WTaS<sub>3</sub>Se in P3m1, No. 156 / LDA (VWN) / near-Fermi-level density of states (DOS, window half-width ≈ 0.4 eV) 0.341 states/eV per atom
NbTa<sub>2</sub>HfC<sub>4</sub> in Cmmm, No. 65, Zr at the Ta position, 12.5% Zr / DFT-PBE / near-Fermi-level density of states (DOS, window half-width ≈ 0.4 eV) 0.306 states/eV per atom
rocksalt ZrN in Fm-3m, No. 225, (1 1 0) surface, 11.4 Å film / WC / calculated E<sub>gap</sub> 0.00 eV [measured: bulk ZrN (NaCl type, Fm-3m): band gap 0 eV (a metal, no gap)]
Ag<sub>2</sub>Mg<sub>3</sub>Te<sub>4</sub> in P-43m, No. 215, Se at the Te position, 1 in 16 / HSE06@PBE / calculated largest eigenvalue gap in the neighborhood of the Fermi level 1.752 eV / calculated energy gap between occupied and unoccupied states 1.752 eV
O'3-NiNaO<sub>2</sub> in C2/m, No. 12 / hybrid DFT (HSE06) / total magnetic moment per atom 0.25 μB/atom
Pd<sub>2</sub>CoTi<sub>3</sub>Ge<sub>3</sub> in Amm2, No. 38 / DFT-PBE / a-axis lattice constant 3.736 Å / unit cell dimension b 11.45 Å / lattice parameter c 6.381 Å / density 7.703 g/cm^3 / mean NN distance 2.495 Å / shortest interatomic contact 2.371 Å
Co<sub>6</sub>ZrGe<sub>6</sub> in P6/mmm, No. 191 / DFT (LDA) / a-axis lattice constant 4.949 Å / lattice parameter c 7.610 Å / density 9.061 g/cm^3 / mean NN distance 2.404 Å / average distance from Ge to its 6 nearest neighbors 2.435 Å [measured: a = 5.061, c = 7.808 Å (diffraction), density 8.45 g/cm³]
Si3H, sheet, with Br for the outermost H / DFT (r2SCAN) / electron affinity (EA) 4.48 eV
PtSnSe<sub>4</sub>, ultrathin sheet / DFT-PBE / electron affinity (EA) 4.65 eV
SnGe in F-43m, B substituting for Sn, 1 in 16 / DFT-PBEsol (remark: doubtful) / near-Fermi-level density of states (DOS, window half-width ≈ 0.4 eV) 0.119 states/eV per atom
Mo<sub>3</sub>TaS<sub>8</sub> in P-6m2, No. 187, neutral Ta antisite on the Mo site (site 1 of 2), 36-atom cell / PBE+D3(BJ) / average outward movement of the atoms coordinating the defect site 0.034 Å / max. displacement of host atoms 0.039 Å
ZrSeTe in P3m1, No. 156, ultrathin sheet, 3 layers / DFT-PBE / near-Fermi-level density of states (DOS, window half-width ≈ 0.2 eV) 0.242 states/eV per atom
Sb<sub>2</sub>Se<sub>2</sub>Te in R-3m, No. 166 / hybrid DFT (HSE06) / calculated E<sub>gap</sub> 0.40 eV
SnCd<sub>2</sub>O<sub>4</sub>, (010) surface slab, about 10 Å thick / AM05 / electron affinity (EA) 5.16 eV
ordered Al<sub>0.75</sub>Ga<sub>0.25</sub>Sb in P3m1, No. 156 / MACE-MPA-0 (machine-learned potential) / atomic volume 29.9 Å3/atom
ordered TaAs<sub>0.5</sub>P<sub>0.5</sub> in Imm2, No. 44 / DFT-PBE / near-Fermi-level density of states (DOS, window half-width ≈ 0.2 eV) 0.132 states/eV per atom
RuTiO<sub>4</sub> in Cmmm, No. 65, (0 1 0) surface, 13.3 Å film / DFT-PBE / near-Fermi-level density of states (DOS, window half-width ≈ 0.2 eV) 0.510 states/eV per atom / spin polarization around the Fermi energy -19.19 % / highest spin moment of any atom 0.911 μB
ordered W<sub>0.5</sub>Mo<sub>0.5</sub>N in P3m1, No. 156, Cl at the N position (site 3 of 4), 1 in 16 / DFT-PBEsol / a-axis lattice constant 2.855 Å / lattice parameter c 11.54 Å / average distance from the dopant site to its 6 nearest neighbors 2.316 Å / change in average atomic volume 2.841 %
TiAg<sub>4</sub>S<sub>4</sub> in I-42m, No. 121 / DFT-PBEsol / single-crystal elastic constant C13 45.64 GPa / single-crystal elastic constant C33 56.46 GPa / single-crystal elastic constant C44 6.21 GPa / Poisson's ratio (Hill) 0.390 / v<sub>L</sub> (polycrystal) 3.755 km s⁻¹ / polycrystalline shear wave velocity 1.598 km s⁻¹
BiSb<sub>3</sub>Te<sub>6</sub> in Cm, No. 8, ultrathin sheet, 2 layers / SevenNet-0+D3(BJ) (machine-learned potential) / cleavage energy 0.43 J/m^2
Na2AgBi3S6 in P-1, neutral Bi-on-Na antisite, 24-atom cell / DFT-PBE / average outward movement of the atoms coordinating the defect site -0.058 Å / max. displacement of host atoms 0.104 Å
post-perovskite PtCaO<sub>3</sub>, neutral O-site vacancy (4-fold site), 30-atom cell, from the pure elements / vdW-DF-cx (remark: doubtful: it includes the strain energy of another functional's geometry) / formation energy 3.22 eV
ordered Sc<sub>0.6</sub>Al<sub>0.4</sub>N in C2/m, No. 12, neutral He interstitial defect, 30-atom cell / PBE0 / calculated largest eigenvalue gap in the neighborhood of the Fermi level 2.553 eV / calculated energy gap between occupied and unoccupied states 2.553 eV
SnO<sub>2</sub> in P-3m1, No. 164, ultrathin sheet, 1 layer / HSE06@PBE / calculated E<sub>gap</sub> 4.17 eV [measured: SnO2 (phase not stated): band gap 3.5 eV (approximate value, undoped n-type)]